Simulation summary

DFT (PBEsol) run on Cu2ZrP2 (space group P-3m1) finished: V/N = 15.1 Å3/atom
MACE-MPA-0 (machine-learned potential) run on monoclinic GaO3Y (space group C2/m) finished: V/N = 13.9 Å3/atom
DFT (PBEsol) run on trigonal PbSeSn2Te2 (space group P3m1) finished: V/N = 30.2 Å3/atom
MACE-MPA-0 (machine-learned potential) run on Zn2SiO4 (space group I-42d), +2.4% uniaxial strain along [001] finished: V/N = 11.9 Å3/atom; vs measured: unstrained Zn2SiO4 (R-3): volume = 12.46 Å³/atom (diffraction)